First-principles data

| formula | symmetry | case | expt. | functional | remark | result |
|---|---|---|---|---|---|---|
| La3ZnGa2 | P4/mmm | - | - | r2SCAN | without LO-TO splitting | top zone-centre optical mode 126 cm-1 |
| Ba2AgO3 | Immm | - | - | r2SCAN | without LO-TO splitting | top zone-centre optical mode 492 cm-1 |
| MnHfF6 | R-3 | - | - | HISS | - | average electron effective mass 0.62 m₀ |
| VIr2Rh | P4/mmm | -1% biaxial strain in the (110) plane | - | r2SCAN | - | ε_zz (z normal to the (110) plane) 0.557 % |
| La2Ru2GeSi | P4mm | - | - | HSE06 | - | bulk modulus 70 GPa |
| Ta3Pd | Pm-3n | - | - | HSE06 | - | lowest optical-branch frequency at the BZ center (negative for an imaginary mode) 69.84 cm-1 |
| PdNiGeSi | Pmc2_1 | - | - | PBEsol | - | enthalpy of formation -0.50 eV per atom |
| La2YCu3O6 | C2/m | - | - | r2SCAN | doubtful | average electron effective mass 0.75 m₀ |
| NbV3O10 | Pm | - | - | HSE06+D3(BJ) | - | bulk modulus 100 GPa |
| MgSiN2 | R-3m | - | - | HSE06 | doubtful | enthalpy of formation -0.15 eV per atom |
| ZrS3 | P2_1/m | - | a = 5.111, b = 3.618, c = 8.973 Å (powder XRD at room temperature, on the paper's own axes), density = 3.66 g/cm³ (monoclinic, 298 K) | HSE06+D3 | - | lattice parameter a 5.123 angstrom; cell parameter along the b axis 3.621 angstrom; c 9.162 angstrom; crystal density 3.687 g/cm3; nearest-neighbor distance averaged over all atoms 2.321 angstrom; ∠(a, c) of the conventional cell 96.68 degrees |
| HfSiO4 | P4/nbm | - | HfSiO4 (I41/amd): formation enthalpy = -2050 kJ/mol, or -3.542 eV/atom (powder, 298 K, drop solution calorimetry) | rMS-RPBEl | - | enthalpy of formation -2.88 eV per atom |
| ordered ZnS0.8Se0.2 | I-4 | - | - | PBEsol | - | lowest optical-branch frequency at the BZ center (negative for an imaginary mode) 87.97 cm-1; mean clamped-ion dielectric constant 6.348; mean κ_lat (T = 300 K) 23.50 W/m·K; lattice thermal conductivity κ_⊥ (normal to c) at 300 K 24.12 W/m·K; c-axis lattice thermal conductivity at 300 K 22.26 W/m·K; mean phonon thermal conductivity κ_ph at 300 K, excluding phonon-isotope scattering 25.35 W/m·K |
| Ba2YAuO6 | Fm-3m | - | - | r2SCAN | - | enthalpy of formation -2.33 eV per atom |
| NaSrTeI | R3m | in the unit cell of NaCaTeI | - | HSE06 | - | theoretical band gap 3.22 eV |
| Ba3Sn2O7 | Cmmm | - | - | PBEsol | - | volume 15.6 Å^3/atom |
| Lu2Ga2SiGe3O14 | C2/m | - | - | AM05 | doubtful: it includes the strain energy of another functional's geometry | alloy formation enthalpy from the R-3m parent compounds Lu4SiGe3O14 and Ga4SiGe3O14 -1.825 meV atom⁻¹ |
| Y2AuIn | P4/mmm | - | - | PBEsol | without LO-TO splitting | top zone-centre optical mode 158 cm-1 |
| SnPb3STe3 | Pmm2 | - | - | PET-OMat-S (machine-learned potential) | - | enthalpy of formation -0.40 eV per atom |
| Zr2Pt2GePb | R3m | - | - | PBEsol | doubtful | static relative permittivity 22.6 |
| AgCuZnSiTe4 | I-4 | - | - | PBEsol | - | bulk modulus 54 GPa |
| K2CdSnBi2 | P3m1 | - | - | PET-MAD-S 1.6 (machine-learned potential) | - | bulk modulus 18 GPa |
| SrAg2S2 | P-3m1 | - | - | PET-MAD-S 1.6 (machine-learned potential) | - | volume 22.4 Å^3/atom |
| TaNb2W2Mo | Cmmm | - | - | PBEsol | - | volume 16.4 Å^3/atom |
| Ta4N2PAs | P-6m2 | in the unit cell of V4N2PAs | - | PBEsol | - | nearest-neighbor distance averaged over all atoms 2.159 angstrom; mean Ta-site bond distance (CN = 3) 2.080 angstrom |
| Sr2Mg3O5 | Immm | - | - | r2SCAN | - | enthalpy of formation -2.81 eV per atom |
| InAl2P2As | I-4m2 | - | - | HSE06 | - | theoretical lowest direct band-gap energy E_dir 2.506 eV |
| Sn4SSe2Te | Cmmm | - | - | PET-OMat-S (machine-learned potential) | - | Hill shear modulus 21.12 GPa; Young's modulus (Voigt–Reuss–Hill average) 54.86 GPa; Poisson's ratio (Voigt–Reuss–Hill average) 0.298; aggregate compressional wave velocity V_P 3.553 km s⁻¹; aggregate shear-wave velocity V_S 1.905 km s⁻¹; Debye temperature from elastic wave velocities 207.9 K |
| ordered HfS1.5Se0.5 | Pm | (100) plane strained biaxially by -2.25% | - | r²SCAN+D3(BJ) | - | total energy per atom referenced to zero strain 12.90 meV atom⁻¹; mean in-plane stress (negative in compression) -4.121 GPa |
| CdSnPAs | I212121 | - | - | HSE06 | - | enthalpy of formation -0.17 eV per atom |
| TaRhPt | P63/mmc | - | - | WC | - | electronic density of states near the Fermi level (within about 0.2 eV) 0.640 states/eV per atom |
| Pb2MgSnSe4 | P2/m | - | - | PBEsol | - | lowest optical-branch frequency at the BZ center (negative for an imaginary mode) 38.12 cm-1 |